Compound	Case	Method	Remark	Result	lab value
an interstitial O2 molecule in amorphous InGaZnO4	at a site beside a void where it rests at charge 0 as a triplet O2 molecule, with O bonded to In at 2.62 Å, and O bonded to no metal, Fermi level at the conduction band minimum, against O2 gas	DD-PBE0	a learned potential made the glass; not checked against measurements, and a related check on crystals missed; without dispersion; one site in one model; includes a lasting rearrangement of the glass	formation energy in charge state -2 -1.40 eV	-
cubic diamond (carbon)	O on a lattice site	DD-RSH-CAM	-	d_min(O–C), q = +1 1.53 Å; O dopant offset from the lattice site at q = +1 0.26 Å; d_min(O–C), q = 0 1.41 Å; O dopant offset from the lattice site at q = 0 0.33 Å; d_min(O–C), q = -1 1.38 Å; O dopant offset from the lattice site at q = -1 0.41 Å	-
perovskite SrTiO3 with 6 Zr for Ti in 8 formula units	one quasi-random cell, stress-free, space group P21, pseudocubic axes a ≤ b ≤ c	GGA-PBEsol	not checked against measurements; the cell is polar, so this may be a frozen ferroelectric's response; omits the quantum motion that keeps real SrTiO3 non-polar; includes local shifts around the defects	ionic polarization P_ion (nominal charges) 6.4 μC cm⁻²	-
tetragonal molybdenum monoboride	-	optB88-vdW//rev-vdW-DF2	not checked against measurements	ΔE_f -0.5 eV/atom	formation enthalpy -104 kJ/mol (at 298 K)